Calculated properties

Q: What does DFT-r2SCAN give for a neutral S antisite on the Te site (S_{Te}) (site 4 of 6) in rhombohedral Cd8SSeTe6 (R3m, #160) (48-atom cell, from the pure elements)?
A: The formation energy is -0.40 eV.

Q: What does DFT-PBEsol give for FeCo2Pt (I-4m2)?
A: The longitudinal speed of sound in a polycrystal is 5.374 km/s, the transverse speed of sound in a polycrystal is 2.846 km/s and the elastic Debye temperature is 414.4 K.

Q: What does v2-sregTM give for Ta substituting for W in WAs2 (C2/m) (8.33% Ta)?
A: The density of states within about 0.4 eV of the Fermi level is 0.412 states/eV per atom.

Experimentally, MnF2 (P42/mnm) has an ordered moment of 5.04 μB (for Mn, the spin part alone, by magnetic x-ray diffraction).
Q: What does HSEsol give for α-PbCl2-type manganese(II) fluoride (remark: not the ground state)?
A: The largest spin moment on one atom is 4.469 μB.

Task: estimate the vdW-DF-cx result for a slab cut parallel to the (100) plane of IrNi4 (about 8 Å thick ({310} on the underlying cubic axes)).
Answer: calculated band gap 0.00 eV

Q: What does HSE06+D3(BJ) give for a neutral Se vacancy (site 3 of 7) in In5Ga3TeSe7 (Pm) (32-atom cell)?
A: The calculated widest gap near the Fermi level is 0.938 eV and the calculated gap between filled and empty levels is 0.938 eV.

Q: What does MS1 give for Zn replacing Cd (Zn_{Cd}) in rhombohedral MgCdHg2Te4 (R3m, #160) (1 in 4) (remark: doubtful: it includes the strain energy of another functional's geometry)?
A: The substitution energy is 0.13 eV.

Q: What does EV93 give for orthorhombic SrPbSi (Pnma, #62)?
A: The calculated band gap is 0.00 eV.

Q: What does rVV10 give for Ag replacing Ru (Ag_{Ru}) in tetragonal Ru2Al3 (I4/mmm, #139) (1 in 10)?
A: The density of states within about 0.4 eV of the Fermi level is 0.262 states/eV per atom.

Task: estimate the DFT-HSE06 result for a (010)-oriented monoclinic Sr3RuC4 surface (C2/m, #12) (3.7 Å film).
Answer: calculated smallest direct gap 1.022 eV

Task: estimate the DFT-PBEsol result for hexagonal magnesium silicide (P-62m, #189).
Answer: density of states within about 0.2 eV of the Fermi level 0.244 states/eV per atom

Q: What does HSE12s give for a neutral Ir vacancy in MoIrSi (Pnma) (24-atom cell)?
A: The density of states within about 0.4 eV of the Fermi level is 0.496 states/eV per atom.